DFT results

formula & space group & case & theory & remark & computed band gap Eg [eV] & measured \\
\hline
MgRhSi & Pnma & - & r2SCAN meta-GGA & - & 0.00 & - \\
BaSn3O4 & P-3m1 & - & G0W0 with spin-orbit coupling & - & 2.65 & - \\
BiTaO4 & Pnna, #52 & - & an optimally tuned hybrid with spin-orbit coupling & - & 4.58 & BiTaO4 (P-1): band gap = 3.06 eV (powder, UV-vis diffuse reflectance) \\
Ga2Al2GeO8 & C2/m, #12 & - & HSE06 hybrid DFT & - & 4.92 & - \\
ErSF & P4/nmm, #129 & - & r²SCAN+rVV10 & 4f levels left out & 1.69 & - \\
CaTi3N & P4/mmm, #123 & - & HSE06 hybrid DFT & - & 0.00 & - \\
GaAlSb2 & R3m, #160 & start: r²SCAN & GW (G0W0 from r²SCAN) & - & 1.36 & - \\
Ag8Cu8Hg8Ge7VS32 & I-4, #82 & - & r2SCAN meta-GGA & - & 0.35 & - \\
AgHg2GaTe4 & I-42m, #121 & - & evGW0 & - & 0.48 & - \\
Cu8In4Al4OTe15 & P1, #1 & - & HSEsol & - & 1.21 & - \\
cubic perovskite BaZrO3 & - & - & DD-RSH-CAM with spin-orbit coupling & - & 5.79 & band gap = 5.3 eV (cubic perovskite) \\
zinc-blende GaN & F-43m, #216 & - & r²SCAN+rVV10 & - & 2.17 & band gap = 3.3 eV (zincblende, extrapolated to 0 K) \\
CsAg3Se2 & C2/m, #12 & - & HSE06 hybrid DFT & - & 0.97 & - \\
Cu3NbTe2S2 & Cmm2 & - & HSE06+D3 & - & 1.62 & - \\
Hg2OS & I-42d, #122 & - & HSE06 hybrid DFT & - & 0.00 & - \\
Mg2Ga2Se4S & P-3m1, #164 & - & HSE06+D3 & - & 1.77 & - \\
Tl2HgSiSe4 & I-42m, #121 & - & HSE06 hybrid DFT & - & 1.33 & - \\
Sr2MnSbO6 & I4/m & - & HSE06 hybrid DFT & - & 2.20 & - \\
MgCdSi2As4 & I-4 & - & DD-RSH-CAM with spin-orbit coupling & - & 1.87 & - \\
ZrSnTe4 & P2/m, #10 & - & HSE06 hybrid DFT & - & 0.00 & - \\
Sc4In2O9 & P-3c1, #165 & - & an optimally tuned hybrid with spin-orbit coupling & - & 6.03 & - \\
LaRh2Ge2 & I4/mmm, #139 & - & r2SCAN meta-GGA & - & 0.00 & - \\
Ba7SnNb16O48 & Fmm2, #42 & - & r²SCANh & - & 2.76 & - \\
Cu3TaS4 & I-42m, #121 & - & HSE06 hybrid DFT & - & 1.54 & Cu3TaS4 (P-43m): optical gap = 2.7 eV (at an unstated temperature, by optical absorption) \\